At the r²SCAN level, trigonal Ta2CN (P3m1) shows a volume of 13.5 Å³/atom.
At the PBEsol level, orthorhombic In4Al2B2Sb3As5 (Amm2) shows a volume of 25.4 Å³/atom.
According to PBE+D3, zinc-blende GaN has a volume of 11.7 Å³/atom. When GaN (P63mc) is measured, the volume is 11.52 Å³/atom (diffraction).
According to PBE, 4H-ZnS (P63mc) has a volume of 20.6 Å³/atom. In the lab, ZnS (P63mc) shows a volume of 19.81 Å³/atom (4-layer polytype, diffraction).